DFT results

With PET-MAD-S 1.6 (machine-learned potential), we obtain for ordered ZnGeP1.5Sb0.5 in C2 (-3.6% strain applied along the [010] axis) an average volume per atom of 22 Å3/atom.
Calculations on K2Na2MgZn3P4 in Fmm2 (+3% uniaxial strain along [100]) with DFT-HSE06 yield an average volume per atom of 22 Å3/atom.
Calculations on MoTa3 in Immm (8 GPa) with DFT-HSE06 yield an average volume per atom of 17 Å3/atom.
With CHGNet 0.3.0 (machine-learned potential), we obtain for bct Si in I4/mmm an average volume per atom of 22 Å3/atom. Experimentally, Si (Fd-3m) has a volume of 20.02 Å³/atom (298 K, diffraction).
Calculations on BrClH2O2Pb2 in P3m1 with DFT-PBEsol yield an average volume per atom of 19 Å3/atom.
With DFT-PBEsol, we obtain for La2MgO6Ti in R-3 an average volume per atom of 12 Å3/atom. In experiments on La2MgO6Ti (P21/c), the volume is 12.10 Å³/atom (diffraction).
Calculations on PtS8SnTi2 in P3m1 with rVV10 yield an average volume per atom of 21 Å3/atom.
Calculations on CsInI2 in R-3m with mBEEF yield an average volume per atom of 53 Å3/atom.
With PET-OMAD-S (machine-learned potential), we obtain for AgLaSi in I41md an average volume per atom of 23 Å3/atom.
With PET-OMat-S (machine-learned potential), we obtain for AlGa3NP3 in Pmm2 an average volume per atom of 18 Å3/atom.
With HISS, we obtain for Br3I2NbRb2Se in Fmm2 an average volume per atom of 37 Å3/atom.
With DFT-r2SCAN, we obtain for Ag4AuSn in C2 an average volume per atom of 18 Å3/atom.